Simulation summary

Calculations on MgGeO3 (R3, rhombohedral) (-3.6% (0001) biaxial strain) with rigid-ion Morse (force field) yield a volume of 9 Å³ per atom. Experimentally, unstrained MgGeO3 (C2/c) has a volume of 10.88 Å³/atom (293 K, diffraction).

Calculations on β-CoGa (under 20 GPa pressure) with GGA-PBEsol yield a volume of 11 Å³ per atom. Experiment gives CoGa (Pm-3m) at ambient pressure a volume of 11.92 Å³/atom (diffraction).

Calculations on AgAl4 (R-3m, rhombohedral) with MACE-MPA-0 (machine-learned potential) yield a volume of 17 Å³ per atom.

Calculations on 1T-HfTe2 (ε_[11-20] = -1.6%, uniaxial) with r2SCAN+D3(BJ) yield a volume of 30 Å³ per atom.

Calculations on La2SnBr2 (R-3m, rhombohedral) (-1% (0001) biaxial strain) with PET-OMat-S+D3(BJ) (machine-learned potential) yield a volume of 35 Å³ per atom.

With r²SCAN, we obtain for Os4Pt5 (I4/mmm) a volume of 15 Å³ per atom.

Calculations on RbKZnS (F-43m, cubic) with AM05 yield a volume of 29 Å³ per atom.

With HSE, we obtain for CdGa4As4Se (R3m) (+1% uniaxial strain along [11-20]) a volume of 24 Å³ per atom.

Calculations on CH4N2O (Pnma, orthorhombic) with r2SCAN+D3(BJ) (remark: doubtful: two programs disagree under rVV10) yield a volume of 8 Å³ per atom.

With MACE-MPA-0 (machine-learned potential), we obtain for CuGaSiTe4 (I-4, tetragonal) a volume of 30 Å³ per atom.

Calculations on Na3Cu3P2Se2S6 (P1, triclinic) with r²SCAN yield a volume of 21 Å³ per atom.

With GGA-PBEsol, we obtain for SrAg2Hg6 (Immm) a volume of 24 Å³ per atom.